DFT results

Q: What does r²SCAN+U give for ZnMnSe2O8 [I-4m2, No. 119]?
A: The volume is 11.8 Å³ per atom.

When Ho3LiGe2O8F2 (C2/c) is measured, the volume is 12.19 Å³/atom (diffraction).
Q: What does r2SCAN give for Ho3LiGe2O8F2 [C2/c, No. 15]?
A: The volume is 12.1 Å³ per atom.

Task: estimate the r2SCAN result for ZnBi2O4 [C2/m, No. 12].
Answer: volume 15.1 Å³ per atom

Task: estimate the r²SCAN+rVV10 result for HgGeSe [P21/m].
Answer: volume 24.3 Å³ per atom